Formula & Space group & System & measured & Theory & Remark & Result \\
\hline
D0a TaNi$_3$ & - & - & - & r2SCAN & - & shear modulus 90 GPa; Young's modulus 241 GPa \\
GdRuB4 & Cmmm & - & - & r2SCAN & - & net magnetic moment 0.00 μB per atom \\
AgBiO$_2$ & R-3m & - & - & r2SCAN & - & net magnetic moment 0.00 μB per atom \\
Cs$_3$Cl$_4$ & I4/mmm & - & - & PBE & - & formation energy -1.73 eV per atom \\
SrRhIrSi$_2$ & I-4m2 & - & - & r2SCAN & - & volume 17.9 Å³ per atom \\
Sr2CaF6 & Immm & - & - & the RPA on formation and cohesion (on PBEsol's orbitals) & - & formation energy by the RPA -4.12 eV per atom; cohesive energy by the RPA 5.02 eV per atom \\
K$_2$NaInP$_2$ & Ibam & - & - & HSE06 & - & computed least direct gap 1.83 eV \\
lanthanum cuprate (La$_2$CuO$_4$) & Cmce & - & - & PBE & - & net magnetic moment 0.00 μB per atom \\
LaGa$_4$ & I4/mmm & - & - & r2SCAN & - & volume 20.4 Å³ per atom \\
cesium hexafluorovanadate(V) (CsVF$_6$) & R-3 & - & - & r2SCAN & - & formation energy -3.11 eV per atom \\
Cr$_2$Fe$_3$Ni$_9$P$_7$ & P-6 & - & - & r2SCAN & - & volume 11.3 Å³ per atom \\
SrYb$_4$Si$_5$O$_{17}$ & P2$_1$/m & - & - & r2SCAN & the magnetic order is undecided & largest atomic moment 0.95 μB; magnetisation 0.00 T; lead of parallel spins over the best other order 0.0 meV per magnetic atom \\
Mg$_2$IrP & P6$_3$/mmc & - & - & PBE & - & formation energy -0.51 eV per atom \\
Ag$_2$Te$_4$ICl & C2 & - & - & r2SCAN+rVV10 & - & computed least direct gap 1.22 eV \\
Tl$_2$BeCl$_4$ & I-42m & - & - & r2SCAN+rVV10 & - & formation energy -1.41 eV per atom \\
CdTl$_3$ & Pm-3m & - & - & r2SCAN & - & net magnetic moment 0.00 μB per atom \\
YMnGa & P4/nmm & - & - & PBE & - & net magnetic moment 0.00 μB per atom \\
Y$_2$InS$_4$ & Fd-3m & - & - & r2SCAN & - & formation energy -1.84 eV per atom \\
PdReF$_6$ & R-3 & - & - & r2SCAN & - & net magnetic moment 0.12 μB per atom \\
lead(IV) oxide (PbO$_2$) & P-3m1 & nonmagnetic calculation & PbO2 (P42/mnm): volume 13.87 Å³/atom (diffraction) & r2SCAN & - & volume 15.2 Å³ per atom \\
Li$_{13}$Sb$_3$Te$_2$ & I4/mmm & - & - & PBEsol & - & net magnetic moment 0.00 μB per atom \\
ScGaO$_3$ & R3c & - & - & PBE & - & density 4.93 g/cm³; energy above competing phases 62 meV/atom; cohesive energy 5.85 eV/atom \\
Co(SO$_4$)F & C2/c & - & - & r2SCAN+U & - & computed least direct gap 1.31 eV \\
H$_7$La$_2$Mn & R-3m & start: HSE06 & - & derived from G₀W₀@HSE06 & - & narrowing of HSE06's gap by G0W0 0.33 eV \\
manganese monoxide (MnO) & Pmmn & - & MnO (Fm-3m): ordered moment 5 μB (for Mn, neutron diffraction) & r2SCAN+U & - & largest atomic moment 4.00 μB; magnetisation 0.00 T; lead of parallel spins over the best other order -160.3 meV per magnetic atom \\
hexagonal sodium phosphide & P6$_3$/mmc & gap: HSE06, wavelength: 589, thickness: 500 & - & r2SCAN & - & computed Kane energy of the transition across the least direct gap 4.10 eV \\
dolomite-type BaSn(BO$_3$)$_2$ & - & - & - & PBE & - & density 4.66 g/cm³; energy above competing phases -12 meV/atom; cohesive energy 6.02 eV/atom \\
Li$_2$Cr$_3$Ni$_9$P$_7$ & P-6 & - & - & PBEsol & the magnetic order is undecided & largest atomic moment 0.81 μB; magnetisation 0.00 T; size of the spin polarisation at Fermi level 3 %; lead of parallel spins over the best other order -1 meV per magnetic atom \\
WBO4 & I41/amd & - & - & r2SCANh & - & formation energy -2.28 eV per atom \\
Cs2TlBiI6 & Fm-3m & - & - & HSE06 & - & computed least direct gap 1.71 eV \\
Si$_2$O$_3$(OH)$_2$·3H$_2$O & P1 & - & - & r2SCAN+rVV10 & - & net magnetic moment 0.00 μB per atom \\
Rb$_{34}$Sr$_7$S$_{24}$ & P1 & - & - & r2SCAN & - & formation energy -1.44 eV per atom \\